First-principles data

RhInF6 (space group R-3) by mBJ -> calculated widest gap near the Fermi level 3.706 eV, calculated gap between filled and empty levels 3.706 eV
SrLi2Na2P2 (space group R-3m), Zn atom occupying a Li lattice site, site fraction 1/14 by r2SCAN meta-GGA -> calculated widest gap near the Fermi level 1.393 eV, calculated gap between filled and empty levels 0.000 eV
FeCsF4 (space group Pbcm) by HSEsol (remark: not the ground state; doubtful) -> calculated widest gap near the Fermi level 3.642 eV, calculated gap between filled and empty levels 3.642 eV, largest spin moment on one atom 4.225 μB
In7Te10 (space group R32) by HSE06 hybrid DFT -> calculated widest gap near the Fermi level 1.766 eV, calculated gap between filled and empty levels 1.766 eV
wolframite-type gallium tantalate (space group P2/c), Cr atom occupying a Ta lattice site, site fraction 1/8 by r²SCAN50 -> calculated widest gap near the Fermi level 5.900 eV, calculated gap between filled and empty levels 5.900 eV, net spin moment of the cell 1 μB, largest spin moment on one atom 1.066 μB [experiment: undoped GaTaO4 (P2/c): band gap = 4.61 eV (powder, diffuse reflectance)]
TlGeF2Br (space group P-1) by DD-r²SCANH -> calculated widest gap near the Fermi level 4.988 eV, calculated gap between filled and empty levels 4.988 eV
rock-salt zinc oxide (space group Fm-3m), Cd atom occupying a Zn lattice site, site fraction 1/16 by GGA-PBEsol -> calculated widest gap near the Fermi level 0.522 eV, calculated gap between filled and empty levels 0.522 eV [experiment: undoped ZnO (P63mc): band gap = 3.44 eV (0 K)]
monoclinic zinc diarsenide, Al atom occupying a Zn lattice site (site 1 of 2), site fraction 1/16 by BEEF-vdW -> calculated widest gap near the Fermi level 0.350 eV, calculated gap between filled and empty levels 0.000 eV [experiment: undoped ZnAs2 (P21/c): band gap = 0.98 eV (300 K, exciton line in transmission plus binding energy)]
bismuth germanate (space group I-43d), In atom occupying a Ge lattice site, site fraction 1/6 by DFT-LDA -> calculated widest gap near the Fermi level 3.239 eV, calculated gap between filled and empty levels 0.000 eV [experiment: undoped Bi4Ge3O12 (eulytite, I-43d): band gap = 4.1 eV (298 K, approximate)]
Nb3HfO6 (space group R-3), Se atom occupying an O lattice site (3-fold site), site fraction 1/24 by HSE06 hybrid DFT -> calculated widest gap near the Fermi level 1.857 eV, calculated gap between filled and empty levels 1.857 eV
Mn2RaO3 (space group C2/m), Fe atom occupying a Mn lattice site, site fraction 1/12 by HSE06 hybrid DFT (remark: doubtful) -> calculated widest gap near the Fermi level 2.097 eV
chalcopyrite cadmium germanium phosphide (space group I-42d), vanadium atom occupying a Cd lattice site, V doping level: 10% by HSE06 hybrid DFT (remark: doubtful) -> calculated widest gap near the Fermi level 1.131 eV [experiment: CdGeP2 (chalcopyrite, I-42d): band gap = 1.72 eV (300 K, direct, undoped)]
SnCdCu2SSe3 (space group Cm), Te atom occupying a Se lattice site (site 2 of 2), site fraction 1/12 by HSE06 hybrid DFT (remark: doubtful) -> calculated widest gap near the Fermi level 0.772 eV
HgNaPO4 (space group Cmcm), S atom occupying an O lattice site (site 2 of 2), site fraction 1/16 by r²SCANh -> calculated widest gap near the Fermi level 2.056 eV, calculated gap between filled and empty levels 2.056 eV
alpha-copper indium diselenide by HSE06 hybrid DFT -> calculated widest gap near the Fermi level 0.771 eV, calculated gap between filled and empty levels 0.771 eV [experiment: band gap = 1.0 eV (chalcopyrite, direct)]
FeLi2Br4 (space group Cmmm), neutral Li vacancy, simulation box of 28 atoms by r²SCAN+rVV10 -> calculated widest gap near the Fermi level 0.773 eV, calculated gap between filled and empty levels 0.000 eV
zirconium tetrafluoride (space group I4_1/amd), Ti atom occupying a Zr lattice site, site fraction 1/8 by HSE06 hybrid DFT -> calculated widest gap near the Fermi level 6.185 eV, calculated gap between filled and empty levels 6.185 eV
wurtzite AlN (space group P63mc), Sb substituting for Al, 1 in 36 by HISS -> calculated widest gap near the Fermi level 3.695 eV, calculated gap between filled and empty levels 3.695 eV [experiment: undoped AlN (adamantine, P63mc): band gap = 6.2 eV (300 K)]
Sb2Se2Te (space group R-3m), Ge substituting for Te, 1 in 7 by r²SCAN+D3(BJ) -> calculated widest gap near the Fermi level 0.447 eV, calculated gap between filled and empty levels 0.000 eV
ZrS3 (space group P21/m), Cd substituting for Zr, 1 in 8 by HSE06+D3(BJ) -> calculated widest gap near the Fermi level 1.244 eV, calculated gap between filled and empty levels 0.361 eV [experiment: undoped ZrS3 (P21/m): band gap = 2.0 eV (roughly, at an unstated temperature)]
selenium monosulfide (space group P2_12_12_1), Br atom occupying a S lattice site (site 2 of 2), site fraction 1/16 by HSE06+D3(BJ) -> calculated widest gap near the Fermi level 1.503 eV, calculated gap between filled and empty levels 1.503 eV, net spin moment of the cell 1 μB, largest spin moment on one atom 0.429 μB
WMoSe3Te (space group Pmm2) by vdW-DF-cx -> calculated widest gap near the Fermi level 0.747 eV, calculated gap between filled and empty levels 0.747 eV
TiTl2FCl4 (space group P4/mmm), neutral Cl vacancy, simulation box of 32 atoms by HSE06 hybrid DFT (remark: doubtful) -> calculated widest gap near the Fermi level 0.958 eV
MgTiTa2O8 (space group C2), neutral Ti-on-Ta antisite (8-fold site), 24-atom cell by GGA-PBEsol -> calculated widest gap near the Fermi level 2.521 eV, calculated gap between filled and empty levels 0.000 eV
PbCa2I6 (space group R-3m), neutral I vacancy (site 1 of 3), simulation box of 36 atoms by r²SCAN+D3(BJ) -> calculated widest gap near the Fermi level 2.316 eV, calculated gap between filled and empty levels 0.475 eV
zinc aluminate spinel (space group Fd-3m), Ru atom occupying an Al lattice site, site fraction 1/8 by HSE06 hybrid DFT -> calculated widest gap near the Fermi level 2.299 eV, calculated gap between filled and empty levels 2.299 eV, net spin moment of the cell 1 μB, largest spin moment on one atom 0.735 μB
Ga5In3Se5S3 (space group P3m1), As atom occupying a Se lattice site (site 5 of 5), site fraction 1/15 by BEEF-vdW (remark: doubtful) -> calculated widest gap near the Fermi level 0.526 eV
Nb3Sb2Te5 (space group I-43m), Ti substituting for Nb, 1 in 12 by HSE06 hybrid DFT (remark: doubtful: the cell isn't fully relaxed) -> calculated widest gap near the Fermi level 1.086 eV, calculated gap between filled and empty levels 0.000 eV
SnPdS4 (space group P2/m) by vdW-DF2 -> calculated widest gap near the Fermi level 0.232 eV, calculated gap between filled and empty levels 0.232 eV
TaRb2FrTe4 (space group I-42m), neutral Ta vacancy, simulation box of 32 atoms by r²SCAN+D3(BJ)-ATM -> calculated widest gap near the Fermi level 0.529 eV, calculated gap between filled and empty levels 0.529 eV
In3Ga2P2As3 (space group Cm), Ge substituting for P (next to 2 Ga and 2 In), 1 in 6 by HSE06 hybrid DFT -> calculated widest gap near the Fermi level 0.918 eV, calculated gap between filled and empty levels 0.000 eV
Zn8SeTe7 (space group Cm), neutral Zn self-interstitial, simulation box of 32 atoms by DD-RSH-CAM -> calculated widest gap near the Fermi level 0.617 eV, calculated gap between filled and empty levels 0.410 eV